First-principles data

Q: What does DFT-PBEsol give for a (111) slab of fluorite-type CoSi2 (slab thickness = 9.2 Å)?
A: The density of electronic states g(E) within roughly 0.2 eV on either side of the Fermi level is 0.657 states/eV per atom.

Q: What does DFT-PBE give for Cd3F2Br4 (I4/mmm)?
A: The average high-frequency dielectric constant is 3.264.

Task: estimate the DFT-r2SCAN result for Pb(Al) in TiAl (P-6m2, hexagonal) (sublattice concentration 1/18).
Answer: cell parameter a 2.893 Å, unit-cell edge length c 4.630 Å, mean dopant–neighbour distance over the 12 closest atoms 2.948 Å and ΔV/V (per-atom volumes) 1.714 %

Q: What does rVV10 give for MoSeTe (Pmn21) (remark: without LO-TO splitting)?
A: The top zone-centre optical mode is 295 cm⁻¹.

Task: estimate the DFT-PBE result for Bi(Si) (site 2 of 2) in SnSi2Ge3 (P3m1, trigonal) (sublattice concentration 1/8).
Answer: density of electronic states g(E) within roughly 0.4 eV on either side of the Fermi level 0.154 states/eV per atom

Task: estimate the revTPSS result for ZnSnAs2 (R3m, rhombohedral).
Answer: density of electronic states g(E) within roughly 0.4 eV on either side of the Fermi level 0.086 states/eV per atom

Q: What does DFT-PBEsol give for a (10-10) slab of 2H-CaGe2 (slab thickness = 10.4 Å)?
A: The vacuum work function is 3.6 eV.

Task: estimate the HSE06@PBE result for Sb(P) in ordered GaAs0.75P0.25 (P-43m, cubic) (sublattice concentration 1/4).
Answer: computed maximum bandgap in the neighbourhood of the Fermi energy 1.411 eV and computed energy gap between occupied and unoccupied states 1.411 eV
Measurements on GaAs0.75P0.25 (alloy, F-43m) find a band gap of 1.72 eV (film, photoluminescence).

Task: estimate the DFT-PBEsol result for neutral V(Mg) in half-Heusler LiMgBi (supercell size: 24 atoms).
Answer: average outward movement of the atoms coordinating the defect site -0.149 Å and greatest distance moved by any host atom 0.149 Å

Q: What does DFT-PBE give for Fe4CoNi3Al8 (Pm-3m, cubic)?
A: The volume is 12 Å^3/atom.

Q: What does DFT-r2SCAN give for ordered AgMg1.5Zn0.5 (P6_3/mmc, hexagonal)?
A: The volume is 19 Å^3/atom.

Task: estimate the DFT-PBE result for neutral Zn(Sn) in ZnSnS3 (R3c, rhombohedral) (supercell size: 30 atoms).
Answer: average outward movement of the atoms coordinating the defect site -0.051 Å and greatest distance moved by any host atom 0.188 Å